First-principles data

crystal  space group  case  measured  theory  remark  result
Zr2AlSi2  Immm  -  -  DFT-LDA  -  enthalpy of formation -0.84 eV/atom
cubic Gd₃ScC  Pm3̄m, no. 221  keeping the Gd₃ScO lattice  -  GGA-PBEsol  -  wavenumber of the lowest-lying optical phonon at the Brillouin zone centre (negative if imaginary) 77.93 cm⁻¹
TaTiCN  Pmm2  -  -  GGA-PBEsol  doubtful  electron-phonon coupling parameter 1.254; mean free path of electrons at room temperature 1.340 nm
trigonal Ti₃Pt₃Ge₂Si  P3m1, no. 156  -  -  DD-RSH-CAM  -  theoretical band gap 1.42 eV
rhombohedral LaNiCuGa  R3m, no. 160  +1.5% uniaxial strain parallel to [11̄00]  -  HSE06 hybrid DFT  -  theoretical band gap 0.00 eV
In2TeSe  Cm  -  -  rVV10  -  atomic volume 34.0 Å³ per atom
trigonal InCdBiCl₆  P312, no. 149  -  -  DD-r2SCANH  -  theoretical direct band gap 4.896 eV
tetragonal Ba₂I₃Br  P4̄m2, no. 115  -  -  rVV10  -  atomic volume 45.1 Å³ per atom
Sn6CSi3  R3m  -  -  r2SCAN meta-GGA  -  second-order elastic constant C12 31.61 GPa; second-order elastic constant C13 2.71 GPa
ZrGeO4  Cmmm  -0.75% uniaxial strain along [100]  unstrained ZrGeO4 (I41/a): volume = 10.41 Å³/atom (diffraction)  GGA-PBEsol  -  atomic volume 11.1 Å³ per atom
orthorhombic LaPdGa₂Si  Imm2, no. 44  -  -  HSE06 hybrid DFT  -  enthalpy of formation -0.85 eV/atom
orthorhombic Ga₂Al₂PAs₃  Fmm2, no. 42  (001) biaxial strain, ε = +0.75%  -  r2SCAN meta-GGA  -  ε(0) 11.5
orthorhombic Ga₂Al₂As₃Sb  Cmm2, no. 35  +2% uniaxial strain parallel to [010]  -  PBEsol+D3(BJ)  -  theoretical band gap 0.28 eV
monoclinic InGa₂Al₃As₄Sb₂  Cm, no. 8  -  -  GGA-PBEsol  without LO-TO splitting  highest optical phonon frequency at Γ 352 cm⁻¹
orthorhombic Li₄CuNCl₂  Immm, no. 71  -  -  HISS  -  atomic volume 15.5 Å³ per atom
rhombohedral Mg₇Se₃Te₄  R3m, no. 160  -  -  r2SCAN meta-GGA  -  me* 0.24 m_0
tetragonal NaMg₂GaO₄  I4̄2m, no. 121  -  -  MACE-MPA-0 (machine-learned potential)  -  wavenumber of the lowest-lying optical phonon at the Brillouin zone centre (negative if imaginary) 188.7 cm⁻¹
monoclinic NaRbBi₂Te₄  C2, no. 5  -  -  r2SCAN+D3(BJ)-ATM  -  me* 0.40 m_0
orthorhombic strontium disulfide (SrS₂)  Immm, no. 71  -  -  GGA-PBEsol  -  bulk modulus K 44 GPa
orthorhombic Ti₃Ru  Immm, no. 71  -  -  PET-OMat-S (machine-learned potential)  -  enthalpy of formation -0.40 eV/atom
Mg3HgS4  P-43m  +3% biaxial strain in the (110) plane, other dimensions held  -  PBEsol+D4  -  wavenumber of the lowest-lying optical phonon at the Brillouin zone centre (negative if imaginary) 57.80 cm⁻¹; ⟨ε∞⟩ 5.180; n∞ (orientational average) 2.276
monoclinic strontium metavanadate (SrV₂O₆)  C2/m, no. 12  at 4 GPa  SrV2O6 (Pnma) at ambient pressure: volume = 12.49 Å³/atom (diffraction)  GGA-PBEsol  -  atomic volume 12.3 Å³ per atom
tetragonal BaSr₂CaPt  P4/mmm, no. 123  -  -  MACE-MPA-0 (machine-learned potential)  -  bulk modulus K 23 GPa
tetragonal CsRb₂KS₂  P4̄m2, no. 115  -  -  GGA-PBEsol  -  bulk modulus K 18 GPa
monoclinic W₁₀AgAu  C2/m, no. 12  -  -  MACE-MPA-0 (machine-learned potential)  -  bulk modulus K 257 GPa
LiNbO3-type zinc metastannate  -  +0.75% uniaxial strain parallel to [0001]  -  GGA-PBEsol  doubtful  ⟨ε∞⟩ 4.966; n∞ (orientational average) 2.228
rhombohedral CaHgO₂  R3̄m, no. 166  +1.5% uniaxial strain parallel to [112̄0]  -  GGA-PBEsol  -  atomic volume 17.1 Å³ per atom
monoclinic CuAu₂Ag₆Sn₃  C2/m, no. 12  -  -  r2SCAN meta-GGA  -  enthalpy of formation 0.04 eV/atom
tetragonal TiVW  I4mm, no. 107  -  -  r2SCAN meta-GGA  -  atomic volume 15.3 Å³ per atom
Zr3Si4C7  R3m  -  -  MACE-MPA-0 (machine-learned potential)  -  enthalpy of formation 0.02 eV/atom
Na2Ag2TiS4  C222  -  -  HSE06 hybrid DFT  -  wavenumber of the lowest-lying optical phonon at the Brillouin zone centre (negative if imaginary) -56.10 cm⁻¹
Ba2SeTe  P4/mmm  -  -  r2SCAN meta-GGA  -  enthalpy of formation -2.22 eV/atom